Computed values

MgZnTe2O8 (P2), on the lattice of MgZnW2O8; DFT-PBE; calculated minimum vertical band gap: 1.188 eV
SnGeSeTe (Pmn21); HSE06@PBE; calculated minimum vertical band gap: 0.882 eV
defect chalcopyrite zinc indium selenide, +2% biaxial strain in the (001) plane; HSE06@PBE; calculated minimum vertical band gap: 1.680 eV [experiment: unstrained ZnIn2Se4 (thiogallate, I-4): smallest direct gap = 1.82 eV (300 K, optical)]
TaScBa2O6 (P4/mmm), -1.2% biaxial strain in the (001) plane; HSE06+D3(BJ)-ATM; calculated minimum vertical band gap: 2.647 eV [experiment: unstrained TaScBa2O6 (Fm-3m): band gap = 4.66 eV (powder, diffuse reflectance)]
β-TaNO (P21/c), +1.5% uniaxial strain along [100]; DFT-PBEsol; calculated minimum vertical band gap: 2.187 eV [experiment: unstrained TaNO (P21/c): smallest direct gap = 2.67 eV (powder, optical)]
ordered MoSe1.5Te0.5 (P3m1), -0.8% biaxial strain in the (0001) plane; HSE06@PBE; calculated minimum vertical band gap: 1.717 eV [experiment: MoSe1.5Te0.5 (alloy, P63/mmc): optical gap = 1.42 eV (1 layer, photoluminescence peak)]
lithium hexachloroniobate (LiNbCl6) (R-3); hybrid DFT (HSE06); calculated minimum vertical band gap: 3.212 eV
argutite (germanium dioxide), +1% biaxial strain in the (100) plane; revPBE+D3(BJ); calculated minimum vertical band gap: 1.415 eV [experiment: unstrained GeO2 (rutile, P42/mnm): band gap = 4.68 eV]